DFT results

Formula, Symmetry, Method, Volume [Å³ per atom], experimental value
LaCuOSe, #129, SCAN, 18.0, volume = 18.19 Å³/atom (diffraction)
PdSe, P42/mbc, vdW-DF3-opt2, 20.1, "volume = 19.50 Å³/atom (153 K, diffraction)"
orthorhombic GdFeO3, -, r²SCAN+D4, 11.4, volume = 11.50 Å³/atom (diffraction)
Na2CdSnS4, #5, r²SCANh, 26.6, -
monoclinic Fe4Al13, -, HSE06 hybrid DFT, 14.8, -
antifluorite Li2Se, -, HSE06+D3, 16.3, volume = 18.05 Å³/atom (diffraction)
Co2MnSn, Fm-3m, DFT (PBEsol), 12.8, volume = 13.57 Å³/atom (diffraction)
Cs2AgBiCl6 double perovskite, #225, DFT-LDA, 28.8, "volume = 31.43 Å³/atom (293 K, diffraction)"